Simulation summary

Crystal & Space group & Case & Theory & Remark & Result & expt. \\
\hline
trigonal GeSi$_{2}$C$_{2}$Sn & P3m1 & [1$\bar{1}$00]–[11$\bar{2}$0] shear strain: +1.8% & DFT (PBEsol) & - & electron mean free path at room temperature 9.579 nm & - \\
hexagonal CaCu$_{3}$B & P$\bar{6}$m2 & - & MACE-MPA-0 (machine-learned potential) & without LO-TO splitting & highest optical phonon frequency at Γ 336 1/cm & - \\
rhombohedral Li$_{4}$SrSb$_{2}$ & R$\bar{3}$m & - & PET-MAD-S 1.6 (machine-learned potential) & - & wavenumber of the lowest-lying optical phonon at the Brillouin zone centre (negative if imaginary) 64.72 1/cm & - \\
monoclinic Ba$_{4}$SiGeTe$_{8}$ & Pm & - & rSCAN & doubtful: it includes the strain energy of another functional's geometry & enthalpy of formation -1.24 eV/atom & - \\
tetragonal In$_{3}$AlP$_{4}$ & I$\bar{4}$2m & - & HISS+SOC & - & computed minimum direct band gap 2.366 eV & In3AlP4 (alloy, P63mc): band gap = 2.05 eV (nanostructure, 300 K, cathodoluminescence) \\
BaPdNiSi & R3m & on the lattice of BaPdNiGa & DFT (PBEsol) & - & basal-plane resistivity due to electron-phonon scattering at room temperature 14.22 μΩ cm; phonon contribution to the c-axis resistivity at room temperature 170.4 μΩ cm; electron-phonon coupling parameter 0.458; electron mean free path at room temperature 5.604 nm & - \\
trigonal Sc$_{2}$O$_{2}$S (scandium oxysulfide) & P$\bar{3}$m1 & - & DFT (PBEsol) & - & wavenumber of the lowest-lying optical phonon at the Brillouin zone centre (negative if imaginary) 194.6 1/cm; orientationally averaged electronic relative permittivity ε$_{r}$,∞ 6.483; long-wavelength refractive index n$_{∞}$ averaged over polarisation directions 2.546; birefringence n$_{∥}$ − n$_{⊥}$ relative to the optic axis -0.030 & - \\
rhombohedral Y$_{3}$MoO$_{6}$ & R$\bar{3}$ & - & CHGNet 0.3.0 (machine-learned potential) & - & C$_{44}$ 35.89 GPa; Voigt-Reuss-Hill Poisson ratio ν$_{VRH}$ 0.354; longitudinal wave speed c$_{L}$ in a polycrystal 5.519 km/s; polycrystalline transverse sound velocity 2.623 km/s; elastic-constant Debye temperature T$_{D}$ 359.2 K & - \\
trigonal CaSn$_{2}$S$_{3}$ & P$\bar{3}$m1 & in the unit cell of CaSn$_{2}$Se$_{3}$ & r2SCAN+SOC & - & computed minimum direct band gap 0.890 eV & - \\
Ba3As2O8 & R-3m & - & r2SCAN+D3(BJ) & without LO-TO splitting & highest optical phonon frequency at Γ 842 1/cm & - \\
NbW2CN2 & Amm2 & - & rMS-RPBEl & - & density of states within about 0.2 eV of the Fermi energy 0.340 states/eV per atom & - \\
hexagonal Ag$_{2}$AlGaO$_{4}$ & P$\bar{6}$m2 & 2/2 SL & DFT (r2SCAN) & doubtful & reciprocal of the direction-averaged inverse hole effective mass 1.300 m0 & - \\
monoclinic Sc$_{2}$InAl$_{3}$As$_{6}$ & Pm & - & optB88-vdW & - & computed band gap 0.00 eV & - \\
Mg2Cd3S5 & R-3m & +2% biaxial strain in the (10-10) plane & DFT (r2SCAN) & - & unit-cell edge length a 3.769 Å; length of lattice vector c 47.41 Å; theoretical density 4.588 g/cm^3; mean nearest-neighbor separation 2.654 Å; minimum first-shell distance around Mg 2.619 Å; longest Mg–X distance (X = first-shell neighbor) 2.673 Å & - \\
hexagonal Ti$_{2}$Al & P$\bar{6}$2m & - & DFT (r2SCAN) & - & wavenumber of the lowest-lying optical phonon at the Brillouin zone centre (negative if imaginary) 187.5 1/cm & - \\
rhombohedral MgCN$_{2}$ (magnesium cyanamide) & R$\bar{3}$m & under biaxial strain of -0.5% in the (11$\bar{2}$0) plane & hybrid DFT (HSE06) & - & volume per atom 10.8 A^3/atom & - \\